r²SCAN+U+rVV10 gives InVI3 (indium vanadium iodide) (space group R3c) an energy of formation of -0.6 eV per atom.
r²SCAN+rVV10 predicts that NaBaSb (sodium barium antimonide) (space group P6_3/mmc) has a volume of 34 Å³ per atom.
r2SCAN gives K6CuSi2O8 (space group P-1) a volume of 17 Å³ per atom.
r2SCAN predicts that ThMn12-type LaFe12 has a volume of 14 Å³ per atom.
PBE gives LaNi12B6 (space group R-3m) a volume of 10 Å³ per atom. Measurements on LaNi12B6 (Cmc21) find a volume of 10.37 Å³/atom (diffraction).
r2SCAN predicts that half-Heusler ZrCoSb has a volume of 19 Å³ per atom.
PBE+U predicts that corundum-type Co2O3 has a volume of 9 Å³ per atom.
r2SCAN predicts that SrPtF6 (space group R-3) has a net moment of 0.0 μB per atom.
r²SCAN+U+rVV10 predicts that WBr2F (space group Cmcm) has a density of 5.89 g/cm³ and an energy above competing phases of 69 meV/atom.
r2SCAN predicts that Cs2CrVF6 (cesium chromium vanadium fluoride) (space group I4/mmm) has a volume of 16 Å³ per atom.
the Hubbard-I limit (on PBEsol, with multiplets scaled to measurement) predicts that Eu3Mg intermetallic (space group Immm) has a f ion's valence in the Hubbard-I limit of 2.
r2SCAN gives LiYO2 (lithium yttrium oxide) (space group R-3m) a bulk modulus of 91 GPa.
r2SCAN predicts that TaRhGe (tantalum rhodium germanide) (space group Pnma) has an energy of formation of -0.6 eV per atom.
r2SCAN gives Li2NiCoO4 (lithium nickel cobalt oxide) (space group P-1) a volume of 8 Å³ per atom.
r2SCAN predicts that Cs4Li2Sc4S9 (cesium lithium scandium sulfide) (space group P3m1) has a density of 3.59 g/cm³, an energy above competing phases of 51 meV/atom and a cohesive energy of 4.40 eV/atom.
r2SCAN predicts that CdMnS2 (cadmium manganese sulfide) (space group P3m1) has a largest atomic moment of 4.21 μB, a magnetisation of 0.00 T and a lead of parallel spins over the best other order of -82 meV per magnetic atom.